DFT results

* Zr<sub>2</sub>TiSn<sub>2</sub>Se<sub>10</sub> (C2/m, no. 12): LDA (remark: doubtful: the gap is so narrow that the bands may be crossed or inverted) calculated smallest direct gap 0.328 eV
* InSbSe3 (Pnma), (100) surface, 10.1 Å film: HSE06 calculated smallest direct gap 1.527 eV; vs lab value: bulk InSbSe3 (Pnma): band gap = 0.92 eV (optical measurement)
* SrSbO<sub>2</sub>Cl (P2<sub>1</sub>/m, no. 11): HSE06 calculated smallest direct gap 4.742 eV
* Bi<sub>2</sub>InO<sub>4</sub>F (C2/m, no. 12), (010)-oriented surface, 8.5 Å film: HSE06 calculated smallest direct gap 2.914 eV
* LaInO<sub>3</sub> (P2<sub>1</sub>/m, no. 11), (010)-oriented surface, 4.1 Å film: HSE06 calculated smallest direct gap 4.201 eV
* InSbS (Cm, no. 8): r2SCAN+D3(BJ) calculated smallest direct gap 1.208 eV
* Hf2Zr3Se10 (C2/m): N12-SX calculated smallest direct gap 1.211 eV
* Na<sub>2</sub>CdSTe (P3m1, no. 156), (11-20)-oriented surface, 4.6 Å film: N12-SX calculated smallest direct gap 2.845 eV